Calculated properties

SnCdCu₂Te₂Se₂ (C2, no. 5), temperature: 300 by Boltzmann equation in r²SCAN (remark: without scattering by electrons) => average lattice thermal conductivity at 300 K (r2SCAN) 4.06 W/mK, κ_lat along the lowest-conductivity axis (T = 300 K, BTE, r²SCAN) 3.79 W/mK, lattice thermal conductivity anisotropy ratio κ_max/κ_min at 300 K (BTE, r2SCAN) 1.11
kesterite SnZnAg₂Te₄ by DFT-HSE06 => aa component of the lattice thermal conductivity tensor at 300 K (phonon Boltzmann equation, DFT-HSE06) 1.88 W/mK, κ_lat along the b axis at 300 K from the phonon Boltzmann equation in HSE06 1.88 W/mK, BTE-predicted c-direction phonon thermal conductivity κ_ph at 300 K in HSE06 1.83 W/mK, phonon MFP at 50% of cumulative κ_L at 300 K from the HSE06 Boltzmann transport equation 114.9 nm, κ_L,avg (300 K, isotopically pure, BTE, HSE06) 1.87 W/mK, four-phonon scattering rate normalized to the total rate for heat-carrying phonons at 300 K (BTE at the HSE06 level) 24.0 %
ZnSrOSe (P6₃mc, no. 186) by Boltzmann equation in r²SCAN+rVV10 => relative coherence contribution to the lattice thermal conductivity at 300 K (BTE, r2SCAN) 1.76 %, lattice thermal conductivity anisotropy ratio κ_max/κ_min at 300 K (BTE, r2SCAN) 1.70, κ_lat along the lowest-conductivity axis (T = 300 K, BTE, r²SCAN) 3.61 W/mK, mean relative phonon linewidth at 300 K (BTE, r2SCAN) 1.28 %, mean κ_lat at T = 300 K obtained by solving the phonon Boltzmann equation with r2SCAN force constants 5.31 W/mK
NbTl₃Se₄ (I-43m, no. 217) by r²SCAN+rVV10 => mass per unit volume 6.99 g/cm3, E_compound − E_competing phases -43 meV/atom, atomisation energy per atom 3.76 eV per atom
AuSrO₂ (C2/m, no. 12), gap: HSE06, wavelength: 589, thickness: 500 by r²SCAN with independent particles and HSE06's gap, at 589 nm => n at 589 nm (for ħω < direct E_g) 2.44, Δn at 589 nm (for hν < direct E_g) 0.454
ordered HgSe₀.₈S₀.₂ (R3m, no. 160) by r²SCAN+rVV10 (remark: only rough, in a semimetal) => intermediate-to-maximum principal plasma frequency ratio 1
Sc₃AsTe₃ (P2₁/m, no. 11) by r²SCAN+rVV10 => bulk modulus 51 GPa
TaSc₄N₅ (Immm, no. 71) by Eliashberg theory (on r²SCAN's linear response, with PBEsol's spin-orbit correction) => electronic heat capacity coefficient calculated with r2SCAN, after any correction for spin-orbit interaction 7.31 mJ/(mol K²), superconducting transition temperature from anisotropic Eliashberg theory in r2SCAN, including any correction for spin-orbit coupling 12.6 K, total EPC strength 0.77, isotropic Eliashberg T_c (r2SCAN, SOC-corrected where applicable) 6.6 K, relative width of the superconducting gap distribution on the Fermi surface in r2SCAN, with any spin-orbit coupling correction 191 %, clean-limit London penetration depth (r2SCAN, with any spin-orbit correction) 59 nm
Fe3Co4Ga (R-3m), (01-18) surface by DFT-r2SCAN => work function Φ 4.81 eV
WGeAs (C2/m, no. 12) by DFT-r2SCAN => lowest Grüneisen coefficient of Brillouin-zone-centre vibrations with frequencies exceeding 50 cm⁻¹ 0.70, mode Grüneisen parameter of the highest-frequency zone-center phonon 1.89, pressure coefficient dν/dP of the highest optical mode at Γ 3.45 cm⁻¹ per GPa, highest zone-centre vibrational wavenumber excluding the longitudinal-optical (LO) shift 296 cm⁻¹, Raman pressure coefficient ∂ω/∂p (highest-frequency Raman line) 3.45 cm⁻¹ per GPa, bulk modulus B under hydrostatic conditions 162 GPa
LaMnSi2 (Cmcm) by time-dependent r²SCAN => main peak position of the TDDFT energy-loss function 15.7 eV
BiTeO₃I (P2₁/c, no. 14) by r²SCAN+rVV10 => volume 20.8 A^3/atom; vs measured: BiTeO3I (P4/nmm): volume = 19.68 Å³/atom (293 K, diffraction)
GaSbO4 (P21/c) by DD-r²SCANH with spin-orbit coupling => DD-r²SCANH direct–fundamental gap difference E_g,dir − E_g 0.00 eV
CsMnH3 (R-3m) by DFT-r2SCAN => formation energy from the elements -0.18 eV per atom
LiNi9O10 (P-1) by DFT-r2SCAN => volume 8.9 A^3/atom
AuKO₂ (Pmmm, no. 47), element: O, hole: whole by r²SCAN, with a whole hole => energy of the first inflection in the oxygen K-edge XANES in the full core-hole (FCH) approximation 529.7 eV, O K-edge first-peak energy with a full core hole 530.2 eV, O K-edge XANES first-peak cross section (full core hole) 1.519 Mb, photon energy of the most intense O 1s NEXAFS resonance with a full core hole 530.2 eV